{"formula": "MoIrPt", "sg": "I4mm", "xc": "DFT-r2SCAN", "volume per atom [Å³ per atom]": 14.9}
{"formula": "2H-tin disulfide", "sg": "P-3m1", "xc": "DD-r2SCANH", "calculated E_gap [eV]": 2.53, "measured": "band gap 2.28 eV (single crystal, XPS and inverse photoemission)"}
{"formula": "boron selenide", "sg": "Cmc2_1", "xc": "DFT-r2SCAN", "volume per atom [Å³ per atom]": 17.4}
{"formula": "titanium monofluoride", "sg": "R-3m", "case": "+1% biaxial strain in the (0001) plane", "xc": "r2SCAN+D3(BJ)", "cell length a [Å]": 2.974, "c [Å]": 20.42, "crystal density [g/cm^3]": 4.259, "mean distance to the closest neighbouring atom [Å]": 2.098, "min. F–1NN distance [Å]": 2.098, "first-shell F bond distance (max.) [Å]": 2.098}
{"formula": "YCuIn5", "sg": "P4/mmm", "xc": "DFT (LDA)", "enthalpy of formation [eV atom⁻¹]": -0.27}
{"formula": "Al3PSb2", "sg": "I-4m2", "case": "at 3 GPa", "xc": "DFT-PBEsol", "lowest zone-centre optic mode frequency (negative when imaginary) [cm⁻¹]": 51.39, "average κ_L at 300 K [W/mK]": 19.01, "300 K lattice thermal conductivity (LTC) transverse to the c axis [W/mK]": 21.85, "orientation-averaged phonon thermal conductivity at 300 K for isotopically pure material [W/mK]": 19.19}
{"formula": "Be2SnGeAs4", "sg": "I-4", "case": "+2% biaxial strain in the (001) plane", "xc": "WC", "volume per atom [Å³ per atom]": 21.3}
{"formula": "Cs5AuO2Te", "sg": "P4/mmm", "xc": "DFT-PBEsol", "volume per atom [Å³ per atom]": 37.4}